Q: What does an optimally tuned hybrid give for BPS4 [I-4]?
A: The computed band gap is 4.00 eV.
When BPS4 (alloy, Ibam) is measured, the band gap is 3.3 eV (UV-vis-NIR spectroscopy).

Q: What does HSE give for TaBr2F2 [Cmce]?
A: The computed band gap is 1.74 eV.

Task: estimate the GGA-PBE result for Na₂B₂S₅ [#63].
Answer: computed band gap 2.24 eV

Q: What does HSE give for Na₄Li₁₁Nb₅O₂₀ [#13]?
A: The computed band gap is 5.64 eV.